Q: What does PBEsol0 give for monoclinic RbKIn₂Sb₂H₂ (space group Pm) (remark: doubtful: it includes the strain energy of another functional's geometry)?
A: The mixing enthalpy with respect to R3m KInSbH and R3m RbInSbH is 0.265 meV per atom.

Task: estimate the mBEEF result for the (311) face of cubic RuRh₃ (space group Pm3̄m) (9.1 Å thick film) (remark: doubtful: it includes the strain energy of another functional's geometry).
Answer: specific surface energy 2.63 J m-2

Q: What does DFT (PBEsol) give for Si-site Ni (Ni_Si) in orthorhombic Si₂CN₄ (space group Aea2) (dopant: Ni, 12.5%)?
A: The computed largest eigenvalue gap in the neighborhood of the Fermi level is 3.074 eV and the computed energy gap between occupied and unoccupied states is 0.000 eV.

Q: What does DFT (PBEsol) give for tetragonal Mn₄CoAl₅ (space group P4/mmm)?
A: The bulk modulus B is 152 GPa.

Q: What does BEEF-vdW give for IrPd3 (space group I4/mmm)?
A: The density of states within about 0.4 eV of the Fermi energy is 1.484 states/eV per atom.

Q: What does r2SCAN meta-GGA give for a neutral Li interstitial (Liᵢ) in cubic Ba₂ZrSnO₆ (space group Fm3̄m) (periodic cell with 40 atoms)?
A: The displacement d_max of the most displaced host atom is 0.313 angstrom.

Task: estimate the r²SCAN+D3(BJ)-ATM result for Cd-site Ru (Ru_Cd) in orthorhombic dicadmium stannate (space group Pbam) (1 out of 8) (remark: doubtful).
Answer: cell spin magnetic moment 0.490 Bohr magnetons and largest local spin magnetic moment μ_spin 0.332 Bohr magnetons

Q: What does HSE06 hybrid DFT give for a neutral Sr vacancy (V_Sr) (site 1 of 2) in hexagonal SrAs (space group P6̄m2) (periodic cell with 32 atoms)?
A: The computed largest eigenvalue gap in the neighborhood of the Fermi level is 0.307 eV and the computed energy gap between occupied and unoccupied states is 0.000 eV.

Q: What does r2SCAN meta-GGA give for the (010) face of monoclinic Ag₂HgGeSe₃Te (space group Cm) (8.4 Å thick film)?
A: The nearest-neighbor distance averaged over all atoms is 2.478 angstrom, the film thickness t from the outermost nuclear positions is 8.337 angstrom and the minimum atomic pair distance r_min is 2.297 angstrom.

Q: What does HSE06 hybrid DFT give for a neutral Sn vacancy (V_Sn) in rhombohedral WSn₃S₄Se₄ (space group R3m) (48-atom cell, chemical potentials of the pure elements) (remark: doubtful: it includes the strain energy of another functional's geometry)?
A: The E_form is 1.85 eV.

Q: What does DFT (PBEsol) give for a neutral P self-interstitial (Pᵢ) in tetragonal CaPt₃P (space group I4mm) (25-atom cell, chemical potentials of the pure elements) (remark: doubtful: the cell, or its vacuum, may be too small for this result)?
A: The E_form is 1.69 eV.

Q: What does DFT (PBEsol) give for Ru-site Cu (Cu_Ru) in cubic ruthenium oxide (space group Pa3̄) (1 out of 8)?
A: The density of states within about 0.4 eV of the Fermi energy is 0.579 states/eV per atom.

Task: estimate the OFR2 result for Zr substituting for Hf in HfVCo4 (space group F-43m) (1 in 4) (remark: doubtful: it includes the strain energy of another functional's geometry).
Answer: substitution energy E_sub 0.20 eV

Task: estimate the r2SCAN meta-GGA result for the (110) face of tetragonal CrIr (space group P4/mmm) (16.8 Å thick film) (remark: doubtful: the run may have ended in a false, metastable or unconverged electronic or spin state).
Answer: spin polarization ratio near the Fermi energy 24.85 % and largest local spin magnetic moment μ_spin 3.189 Bohr magnetons

Task: estimate the rVV10 result for a sheet of HfZrNbS6 (space group P312) (1 layer).
Answer: density of states within about 0.2 eV of the Fermi energy 0.544 states/eV per atom

Q: What does r²SCAN+rVV10 give for a neutral O vacancy (next to 2 Ta) in Ba2ScTaO6 (space group P4/mmm) (40-atom cell, from the pure elements)?
A: The E_form is 6.96 eV.

Task: estimate the HISS result for a neutral Ti antisite on the Al site (Ti_Al) in tetragonal Ti₂IrRhNi₂Al₂ (space group P4̄m2) (periodic cell with 32 atoms).
Answer: density of states within about 0.4 eV of the Fermi energy 0.509 states/eV per atom

Q: What does DFT (PBEsol) give for monoclinic ZrGa₂Al₃ (space group C2/c)?
A: The density of states within about 0.4 eV of the Fermi energy is 0.352 states/eV per atom.

Q: What does HISS+SOC give for a neutral Cd antisite on the Pb site (Cd_Pb) in trigonal PbCdSnS₃ (space group P3m1) (periodic cell with 24 atoms)?
A: The computed largest eigenvalue gap in the neighborhood of the Fermi level is 0.925 eV and the computed energy gap between occupied and unoccupied states is 0.925 eV.

Q: What does r²SCAN+D3(BJ) give for rhombohedral CaPS₃ (space group R3̄)?
A: The volume is 23.5 Å³ per atom.

Task: estimate the PBEsol+D3 result for a neutral Cd vacancy (next to 3 S and 1 Te) in Cd4HgS3Te2 (space group Cm) (30-atom cell).
Answer: largest local spin magnetic moment μ_spin 0.002 Bohr magnetons

Task: estimate the r2SCAN meta-GGA result for orthorhombic CaLa₃Pt₂ (space group Pmc2₁).
Answer: cell length a 4.997 angstrom, b 9.152 angstrom and c 7.502 angstrom

Q: What does r²SCAN+D3(BJ)-ATM give for monoclinic ScAs₃S₆ (space group P2₁/m)?
A: The computed largest eigenvalue gap in the neighborhood of the Fermi level is 0.787 eV and the computed energy gap between occupied and unoccupied states is 0.787 eV.

Task: estimate the DFT (PBEsol) result for Mn2Pt6Ni (space group Fmmm) (remark: not the ground state).
Answer: cell length a 3.862 angstrom, b 11.27 angstrom, c 11.58 angstrom, mass density 17.65 g/cc, nearest-neighbor distance averaged over all atoms 2.604 angstrom and minimum atomic pair distance r_min 2.583 angstrom

Task: estimate the r²SCAN+D3(BJ)-ATM result for the (010) surface of NbPdSi (space group Pnma) (9.4 Å film).
Answer: computed bandgap 0.00 eV

Task: estimate the r2SCAN meta-GGA result for the (010) face of TiNiSi-type MnCoGe (5.6 Å thick film).
Answer: net magnetization 1.76 μ_B/atom

Task: estimate the MACE-MPA-0 (machine-learned potential) result for UNiPt4 (space group F-43m).
Answer: Poisson's ratio (Hill) 0.343, longitudinal sound speed in the polycrystalline material 4.357 km s⁻¹, speed of sound (shear waves, polycrystal) 2.129 km s⁻¹ and elastic Debye temperature θD 275.1 K

Q: What does r2SCAN meta-GGA give for the (10-10) surface of MnFeSi (space group P-62m) (5.5 Å film)?
A: The specific surface energy is 2.27 J m-2.

Q: What does r²SCAN+SOC give for the (110) face of tetragonal Pt₅Au (space group P4/mmm) (3.9 Å thick film)?
A: The workfunction is 5.73 eV.

Task: estimate the r2SCAN meta-GGA result for a neutral Sc vacancy (V_Sc) (4-fold site) in monoclinic Sc₄SbS₂ (space group P2₁/m) (periodic cell with 28 atoms).
Answer: density of states within about 0.4 eV of the Fermi energy 0.555 states/eV per atom

When MgB7 (Imma) is measured, the band gap is 1.9 eV (single crystal, UV-vis spectroscopy).
Task: estimate the r²SCAN+D3(BJ)+SOC result for orthorhombic magnesium heptaboride (space group Imma).
Answer: computed largest eigenvalue gap in the neighborhood of the Fermi level 1.671 eV and computed energy gap between occupied and unoccupied states 1.671 eV

Task: estimate the vdW-DF2 result for the (110) face of orthorhombic Sr₂PtH₆ (space group Cmce) (10.3 Å thick film).
Answer: VBM depth below vacuum 4.31 eV